DFT results

Compound & Space group & measured & Functional & Atomic volume [Å3/atom] \\
\hline
HfZr2AuN & No. 123 & - & GGA-PBEsol & 17.0 \\
CdHgTe2 & No. 8 & - & PET-OMAD-S (machine-learned potential) & 34.4 \\
LaPt2Ge & No. 62 & - & PET-OMat-S (machine-learned potential) & 20.3 \\
ScBiO3 & No. 14 & ScBiO3 (C2): volume 13.73 Å³/atom (diffraction) & GGA-PBEsol & 13.7 \\
Ta2Pt2SiGe & No. 31 & - & r²SCAN & 15.5 \\
As & Imma & As (R-3m): volume 21.53 Å³/atom (diffraction) & rev-vdW-DF2 & 21.8 \\
MgZn3S2Te2 & Pmm2 & - & HSE06 & 25.0 \\
BaScCuTe3 & No. 11 & - & HSE06 & 30.7 \\
MgZn2S2Se & No. 44 & - & r2SCAN+D3(BJ) & 21.3 \\
BaSrCa4O6 & No. 12 & - & r²SCAN & 15.6 \\
Ge9C & No. 160 & - & PET-OMAD-S (machine-learned potential) & 20.5 \\
Pd3Zn2Al2 & R-3m & - & r²SCAN & 15.2 \\